With r²SCAN+D3(BJ), we obtain for 1T-NbTe$_2$ a theoretical bandgap energy of 0.00 eV. In experiments on NbTe2 (C2/m), the band gap is 0 eV (a metal, no gap).
With DFT-PBEsol, we obtain for Na3Ba3Sb2Bi (space group P-62m) a theoretical lowest direct band-gap energy E$_{dir}$ of 0.674 eV.
With DFT-r2SCAN, we obtain for WRh$_3$ (space group Pm$\bar{3}$m) a K$_0$ of 311 GPa.
Calculations on NaBi2TaO6 (space group R3) (R3 order with 100% unlike pairs) with MACE-MPA-0 (machine-learned potential) yield a volume per atom of 15.0 Å³ per atom.
With DFT-r2SCAN, we obtain for RhNi$_3$Cu$_4$ (space group I4/mmm) (pressurized to 10 GPa) a volume per atom of 10.9 Å³ per atom.
With r²SCAN+D3(BJ), we obtain for C$_9$H$_9$ClO$_3$ (space group P2$_1$) (pressurized to 1.5 GPa) (remark: without LO-TO splitting) a highest phonon wavenumber at q = 0 (without LO–TO splitting) of 3242 cm^-1.
With DFT-PBEsol, we obtain for Sn$_5$C$_4$O (space group R$\bar{3}$m) a density of electronic states g(E) within roughly 0.2 eV on either side of the Fermi level of 0.193 states/eV per atom, a VRH shear modulus G of 51.28 GPa, a Young's modulus (Voigt–Reuss–Hill average) of 136.9 GPa, a c$_{11}$ of 272.6 GPa, a c$_{12}$ of 82.99 GPa and a c$_{13}$ of 63.45 GPa.
With DFT-r2SCAN, we obtain for V$_6$C$_3$B (space group R3) a crystallographic density D$_x$ of 5.630 g/cm3, a ⟨d$_{NN}$⟩ of 2.009 Å, a lattice parameter a of 5.114 Å, a lattice parameter c of 13.77 Å and a mean distance between the boron site and the 6 closest atoms of 2.089 Å.
With PBEsol+DMFT, we obtain for TiMoFe (space group Imma) (constrained to the ScMoFe lattice) a long-time d-shell moment in the paramagnet (maximum over sites) of 0.559 μB, a largest unscreened (instantaneous) d-shell local moment of 1.918 μB and a quasi-particle mass in units of the bare band mass of 1.469.
Calculations on Hf$_8$W (space group I4/mmm) with vdW-DF3-opt1 yield a volume per atom of 20.6 Å³ per atom.
Calculations on ordered In$_4$BiAs$_{0.5}$P$_{1.5}$ (space group Pm) with DFT-r2SCAN yield a volume per atom of 25.2 Å³ per atom.
Calculations on Pt5InGe (space group P4/mmm) (-1.5% biaxial strain in the (001) plane) with MACE-MPA-0 (machine-learned potential) yield a strain-induced change in total energy of 5.453 meV atom⁻¹ and an average in-plane stress (σ$_{xx}$ + σ$_{yy}$)/2 (tensile > 0) of -3.571 GPa.
Calculations on Sr$_2$CuSb$_2$O$_8$ (space group C2/m) (constrained to the Sr$_2$CuP$_2$O$_8$ lattice) with DFT-r2SCAN yield a maximum local spin moment of 0.631 μB and a median optical excitation energy of 8.827 eV.
Calculations on Y3Cu4Al2 (space group C2/m) with DFT-HSE06 yield a density of electronic states g(E) within roughly 0.2 eV on either side of the Fermi level of 0.530 states/eV per atom.
With MACE-MPA-0+D3(BJ) (machine-learned potential), we obtain for C$_{14}$H$_{18}$Ag$_2$Cl$_4$N$_2$ (space group C2/m) (biaxially strained by +3% in the (001) plane) a volume per atom of 11.6 Å³ per atom.
With DFT (LDA), we obtain for MoIr$_3$Co$_2$ (space group P$\bar{6}$m2) (remark: doubtful: it includes the strain energy of another functional's geometry) an enthalpy of formation of -0.03 eV atom⁻¹.
Calculations on ordered NbReS$_{2.5}$Te$_{1.5}$ (space group P3m1) (biaxially strained by +1% in the (0001) plane) with r²SCAN+D3(BJ) yield a lattice parameter a of 3.406 Å, a lattice parameter c of 24.94 Å, a crystallographic density D$_x$ of 7.300 g/cm3, a ⟨d$_{NN}$⟩ of 2.537 Å, a d$_{min}$(Re–first shell) of 2.387 Å and a maximum distance from Re to its first-shell neighbors of 2.688 Å.
Calculations on LuTaSe$_4$ (space group P2/c) with DFT-r2SCAN yield a volume per atom of 24.5 Å³ per atom.
Calculations on Nb3Ti2Mo2 (space group R-3m) with r²SCAN+SOC yield a density of electronic states g(E) within roughly 0.2 eV on either side of the Fermi level of 1.083 states/eV per atom.
With HSE06+D3, we obtain for CH4N2Se (space group Pnma) a theoretical lowest direct band-gap energy E$_{dir}$ of 4.240 eV.
Calculations on Be2Si2P3Bi (space group C2) with DFT-HSE06 yield a volume per atom of 18.6 Å³ per atom.
With PET-OMat-S (machine-learned potential), we obtain for Rb$_2$SCl$_4$Br$_2$ (space group I4/mmm) an enthalpy of formation of -1.10 eV atom⁻¹.
Calculations on Sr$_2$IrInO$_6$ (space group C2/m) (biaxially strained by +1.5% in the (001) plane) with DFT-PBEsol yield a total magnetic moment per atom of 0.20 μB per atom.
With PET-OMAD-S (machine-learned potential), we obtain for Sc$_5$RhAg$_4$ (space group P4/mmm) a K$_0$ of 94 GPa.